DFT results

Calculations on a 2D sheet of berndtite (SnS₂) (P3̄m1) (thickness of 3 layers) with LDA yield a theoretical VBM–CBM gap of 1.30 eV. In experiments on SnS2 (P-3m1), the band gap is 2.27 eV (monolayer).
Calculations on a neutral Al-on-In antisite in CdInAlO4 (R3m) (28-atom cell, from the pure elements) with SevenNet-l3i5 (machine-learned potential) yield a formation energy E_f of -2.58 eV.
Calculations on a (100) film of SnSb (about 15 Å thick, with Ge for the outermost Sn) with PBEsol yield a mean NN distance of 2.932 Å, a distance between the outermost atomic planes of 11.98 Å and a distance from a substituted site to the nearest host atom in the film of 2.825 Å.
With rev-vdW-DF2, we obtain for W₂Ti (Cmmm) a theoretical VBM–CBM gap of 0.00 eV.
With PBEsol, we obtain for tin substituting for zirconium (Sn_Zr) in Zr₂N (P4₂/mnm) (1 of 16 replaced) a ΔE_sub of 2.73 eV.
Calculations on HfSnGeSiO₈ (Pmmm) with PBE (remark: doubtful) yield an average electronic part of the relative permittivity of 4.550 and a static refractive index n(0) averaged over directions of 2.133.
With PBEsol, we obtain for Co3V2Si4 (P-3m1) a formation energy per atom of -0.39 eV per atom.
Calculations on a (110)-oriented β-Li₃Sb surface (6.9 Å thick film) with HSE06@PBE yield a theoretical lowest direct band-gap energy E_dir of 1.150 eV. In experiments on Li3Sb (Fm-3m), the smallest direct gap is 3.1 eV (film, optical).
Calculations on germanium substituting for nitrogen (Ge_N) in GaN (I4̄m2) (1-in-16 doping, with -2.4% equibiaxial strain parallel to (001)) with r²SCAN (remark: doubtful) yield a theoretical max. energy gap near E_F of 0.552 eV. In the lab, undoped GaN (2H, P63mc) shows a band gap of 3.44 eV (direct).
Calculations on nitrogen substituting for oxygen (N_O) (4-fold site) in ordered In₀.₅Al₁.₅O₃ (R3) (dopant: N, 8.33%) with RPBE yield a total magnetic moment per cell of 0.998 μB and a largest local spin magnetic moment μ_spin of 0.511 μB.
Calculations on a neutral Al vacancy in LaBiAl2O6 (I-42m) (40-atom cell, from the pure elements) with PBE+D3(BJ) (remark: doubtful: it includes the strain energy of another functional's geometry) yield a formation energy E_f of 12.26 eV.
With r²SCAN, we obtain for a 2D sheet of TaS₂ a work function of 5.20 eV.
With PBEsol, we obtain for a neutral vacancy on the indium sublattice (V_In) in AlGaInN₃ (Imm2) (supercell size: 30 atoms) a theoretical max. energy gap near E_F of 0.766 eV and a theoretical energy separation between the highest filled and lowest empty states of 0.200 eV.
Calculations on a (112̄0)-oriented TaTiCN surface (R3m) (9.2 Å thick film) with r²SCAN (remark: doubtful: it includes the strain energy of another functional's geometry) yield a γ_surf of 3.07 J m-2.
Calculations on a (101̄0)-oriented PbCdPd₄La₂ surface (P3̄m1) (4.0 Å thick film) with revPBE yield a work function of 2.97 eV.
With LDA, we obtain for a (110)-oriented Al₂AgCo surface (P4/mmm) (4.0 Å thick film) (remark: doubtful: it includes the strain energy of another functional's geometry) a γ_surf of 1.79 J m-2.
Calculations on CaMn2Te3 (P-3m1) with PBEsol (remark: not the ground state) yield a unit-cell parameter a of 4.152 Å and a c-axis lattice parameter of 10.30 Å.
Calculations on a (110)-oriented Fe₃MnB₂ surface (Fmm2) (3.5 Å thick film) with LDA yield a magnetic moment of 1.17 μ_B/atom.
With SevenNet-l3i5 (machine-learned potential), we obtain for ordered ZnS₀.₈Te₀.₂ (I4̄m2) (remark: without LO-TO splitting) a maximum zone-center phonon frequency (no LO-TO splitting) of 295 cm⁻¹.
With PBEsol, we obtain for a (001)-oriented rock-salt YSe surface (8.5 Å thick film) a theoretical VBM–CBM gap of 0.00 eV. Experiment gives bulk YSe (Fm-3m) a band gap of 0 eV (a metal, no gap).
Calculations on the (111) surface of L12 Fe3Pd (Pm-3m) (8.6 Å film) with PBEsol yield a N(E) within ~0.2 eV of E_F of 1.225 states/eV per atom, a DOS spin polarization near E_F of -77.96 % and a largest local spin magnetic moment μ_spin of 2.891 μB.
With CHGNet 0.3.0 (machine-learned potential), we obtain for Ti₂NiCoO₆ (R3) (remark: not the ground state) a bulk modulus B of 129 GPa.
With PBE, we obtain for a neutral vacancy on the scandium sublattice (V_Sc) (site 2 of 2) in Sc₂GaLaO₆ (R3) (supercell size: 40 atoms) a total magnetic moment per cell of 3 μB and a largest local spin magnetic moment μ_spin of 0.303 μB.
With PBEsol, we obtain for ordered CdGe₀.₅Si₀.₅O₃ (P2₁/c) an average volume per atom of 9.8 Å^3/atom.
Calculations on selenium substituting for bromine (Se_Br) in a sheet of LiO₄Br (1 of 4 replaced) with PET-OMat-S (machine-learned potential) yield a ΔE_sub of -2.89 eV.
With r²SCAN, we obtain for the (010) surface of BaNCSCl (P21/m) (9.1 Å film) an EA of 1.48 eV.
With PBE, we obtain for a (112̄0)-oriented AlAg surface (R3̄m) (7.3 Å thick film) (remark: doubtful: it includes the strain energy of another functional's geometry) a γ_surf of 0.76 J m-2.
Calculations on a neutral hydrogen interstitial defect (Hᵢ) in ZnMg₆S₇ (R3̄m) (supercell size: 42 atoms) with LDA yield a theoretical max. energy gap near E_F of 1.484 eV and a theoretical energy separation between the highest filled and lowest empty states of 0.000 eV.
Calculations on a (100)-oriented ZrHfN surface (Pmn2₁) (6.6 Å thick film) with PBE yield a mean NN distance of 2.138 Å, a vertical distance between the film's topmost and bottommost nuclei of 4.740 Å and a minimum distance between any two atoms of 2.046 Å.
With optB88-vdW, we obtain for a (100)-oriented MoTiN surface (I4̄m2) (8.4 Å thick film) (remark: doubtful: it includes the strain energy of another functional's geometry) a γ_surf of 2.03 J m-2.
Calculations on a (111)-oriented AgAl₃ surface (Pm3̄m) (9.3 Å thick film) with EAM (force field) yield a γ_surf of 0.95 J m-2.
With r2SCAN+SOC, we obtain for arsenic substituting for silicon (As_Si) (site 3 of 4) in ordered Sn₀.₄Ge₀.₂Si₀.₄ (Imm2) (dopant: As, 25%) a N(E) within ~0.4 eV of E_F of 0.163 states/eV per atom.